Simulation summary

With vdW-DF2, we obtain for indium monoselenide (space group #12) (-4.5% uniaxial strain along [001], other dimensions held) (remark: without LO-TO splitting) a highest optical phonon frequency at Γ of 195 cm⁻¹. In the lab, unstrained InSe (gamma (layered), R3m) shows a highest zone-centre phonon of 227 cm⁻¹ (Raman).
With DFT (r2SCAN), we obtain for Cs2MgPbS4 (space group #121) (remark: without LO-TO splitting) a highest optical phonon frequency at Γ of 328 cm⁻¹.
Calculations on Ga7P3As4 (space group R3m) with PET-OMAD-S (machine-learned potential) (remark: without LO-TO splitting) yield a highest optical phonon frequency at Γ of 363 cm⁻¹.
Calculations on YNiSi (space group #129) with hybrid DFT (HSE06) (remark: without LO-TO splitting) yield a highest optical phonon frequency at Γ of 317 cm⁻¹.
With PET-MAD-S 1.6 (machine-learned potential), we obtain for thortveitite-type indium disilicate (+2% uniaxial strain along [001]) (remark: without LO-TO splitting) a highest optical phonon frequency at Γ of 1114 cm⁻¹. When unstrained In2Si2O7 (C2/m) is measured, the highest zone-centre phonon is 1175 cm⁻¹ (infrared spectroscopy).
Calculations on AgCd2AlTe4 (space group #121) (+3% biaxial strain in the (001) plane, other dimensions held) with hybrid DFT (HSE06) (remark: without LO-TO splitting) yield a highest optical phonon frequency at Γ of 284 cm⁻¹.
With DFT (PBEsol), we obtain for TiTaV2Ge2 (space group #99) (remark: without LO-TO splitting) a highest optical phonon frequency at Γ of 329 cm⁻¹.
Calculations on SrSeF6 (space group #12) with hybrid DFT (HSE06) (remark: without LO-TO splitting) yield a highest optical phonon frequency at Γ of 593 cm⁻¹.